{"compound": "tetragonal YbPd2Pb2", "space_group": "#139", "system": "at 1.5 GPa", "method": "PW91", "remark": "doubtful: the average over energy may be far from the value at the Fermi level itself, and can even change the other way", "density of electronic states g(E) within roughly 0.2 eV on either side of the Fermi level [states/eV per atom]": 1.090}
{"compound": "forsterite (Mg2SiO4)", "space_group": "Pnma", "system": "-1.5% uniaxial strain along [100]", "method": "rigid-ion Morse (force field)", "volume per atom [Å3/atom]": 10.5, "experiment": "unstrained Mg2SiO4 (Pnma): volume 10.34 Å³/atom (diffraction)"}
{"compound": "MoSi2-type Hf2Cu", "system": "+1.6% biaxial strain in the (001) plane, other dimensions held", "method": "DFT-r2SCAN", "calculated band-gap energy [eV]": 0.00}
{"compound": "orthorhombic PtAuAg2Zn4", "space_group": "#47", "system": "on the lattice of PtAuCu2Zn4", "method": "RPBE", "density of electronic states g(E) within roughly 0.2 eV on either side of the Fermi level [states/eV per atom]": 0.280}
{"compound": "tetragonal BaSrNb2O6", "space_group": "#123", "method": "SevenNet-0 (machine-learned potential)", "incompressibility [GPa]": 170}
{"compound": "monoclinic PtNi3Si4", "space_group": "#6", "system": "+1% biaxial strain in the (001) plane, other dimensions held", "method": "DFT (LDA)", "density of electronic states g(E) within roughly 0.2 eV on either side of the Fermi level [states/eV per atom]": 0.289}
{"compound": "rhombohedral TaNb3C3", "space_group": "#160", "system": "+1% biaxial strain in the (0001) plane", "method": "MACE-MPA-0 (machine-learned potential)", "volume per atom [Å3/atom]": 12.7}
{"compound": "tetragonal RbKBrI", "space_group": "#123", "system": "+1.2% biaxial strain in the (001) plane", "method": "PBE0", "calculated minimum vertical band gap [eV]": 5.669}
{"compound": "Na2TaNbO6", "space_group": "Fm-3m", "system": "at 12 GPa", "method": "rSCAN", "enthalpy difference with respect to the Pmm2 structure [meV atom⁻¹]": 2.34}
{"compound": "wurtzite aluminum phosphide", "method": "WC", "remark": "without LO-TO splitting", "maximum zone-center phonon frequency (no LO-TO splitting) [cm-1]": 433}
{"compound": "trigonal InB2PAs2", "space_group": "#156", "method": "DFT-r2SCAN", "formation energy from the elements [eV atom⁻¹]": 0.06}
{"compound": "NaAuO2", "space_group": "P-1", "system": "on the lattice of NaMnO2", "method": "DFT-PBE", "average nearest-neighbor distance [Å]": 2.044, "average nearest-neighbor distance at the 4-coordinate Au site [Å]": 2.004}